Computed values

Compound; Symmetry; Case; Theory; Remark; Result; experiment
HfZrTi2O8; I-4m2; same cell size and shape as HfZrSi2O8; PBE; -; calculated minimum direct energy gap 3.912 eV; -
NbOCl3; P-421m; -; r2SCAN+D3(BJ); doubtful; "c-axis length 3.880 Å; mean distance to the closest neighbouring atom 2.135 Å; min. Nb–1NN distance 1.783 Å; maximum first-shell bond length around niobium 1.783 Å"; a = 10.896, c = 3.948 Å (X-ray diffraction)
Cr2GeO4F2; Pnma; same cell size and shape as V2GeO4F2; HSEsol; -; calculated band gap Eg 4.1 eV; -
W3MoO12; Pmm2; (001) plane strained biaxially by -1.5%; PET-OMat-S (machine-learned potential); -; mean atomic volume 14 Å3/atom; -
Zr2HfGeO8; Cm; -; PBEsol; doubtful; hole effective mass (harmonic mean over directions) 5.733 mₑ; -
1T-HfS2; P-3m1; -; r2SCAN; -; calculated minimum direct energy gap 2.152 eV; -
Cd2SSe; P-4m2; -; GW (G₀W₀@LDA); -; calculated minimum direct energy gap 1.448 eV; -
Ge6O; P-31c; -; PBEsol; -; D(E) averaged from about 0.4 eV below to about 0.4 eV above EF 0.423 states/eV per atom; -
2H-SiC; P63mc; (10-10) plane strained biaxially by +1.2%; GFN1-xTB (tight binding); -; mean atomic volume 12 Å3/atom; unstrained SiC (P63mc): volume 10.34 Å³/atom (diffraction)
HfZr3C3N; R3m; -; PET-OMat-S (machine-learned potential); without LO-TO splitting; highest optical phonon frequency at Γ 662 1/cm; -
Hf2ZrTiO8; Cmmm; -; r2SCAN; doubtful; electron band mass 1.36 mₑ; -
NiSi2; Fm-3m; +3% uniaxial strain along [001], other dimensions held; PBEsol; without LO-TO splitting; highest optical phonon frequency at Γ 321 1/cm; -
Ti5Se4; I4/m; -; LDA; -; D(E) averaged from about 0.2 eV below to about 0.2 eV above EF 0.746 states/eV per atom; -
Ta2Nb3N5; P-6m2; (0001) plane strained biaxially by -2.25%; PBE; -; lowest optical phonon frequency at Γ (imaginary shown as negative) 93.69 1/cm; -
rock-salt PbTe; -; -; PBE; -; mean atomic volume 35 Å3/atom; volume 33.36 Å³/atom (120 K, diffraction)
WZ AlAs; -; -; GW (G₀W₀@PBE); -; calculated minimum direct energy gap 2.556 eV; AlAs (F-43m): smallest direct gap 3.02 eV (300 K)
Ba2SnTiO6; P4/mmm; (001) plane strained biaxially by -0.8%; PBE; -; strain component in the direction normal to (001) 0.578 %; -
LiCH3O3; Pna21; -1% biaxial strain in the (001) plane; PBE+D3(BJ); doubtful; lattice parameter b 6.333 Å; LiCH3O3 (Pna21): a = 9.989, b = 6.504, c = 4.856 Å (X-ray diffraction, on the paper's own axes)
Zr3Si3N8; P31c; -; PET-OMAD-S (machine-learned potential); -; formation energy per atom -1.3 eV atom⁻¹; -
Al2SbBi; R3m; -; r2SCAN; -; mean atomic volume 31 Å3/atom; -
Hf2TiNiSi4; Pm; +1.8% shear strain between [100] and [010]; PBEsol; -; "D(E) averaged from about 0.2 eV below to about 0.2 eV above EF 0.533 states/eV per atom; strain energy Es 1.249 meV atom⁻¹; τ_shear 1.445 GPa"; -
cubic LaAlO3; Pm-3m; -; GW (G₀W₀@PBE); -; calculated band gap Eg 4.6 eV; LaAlO3 (phase not stated): band gap 5.8 eV
NbMoCSi; Pmm2; -; MACE-MPA-0 (machine-learned potential); -; lowest optical phonon frequency at Γ (imaginary shown as negative) 95.96 1/cm; -
Ga2AlSb3; Imm2; -; PET-OMat-S (machine-learned potential); -; mean atomic volume 30 Å3/atom; -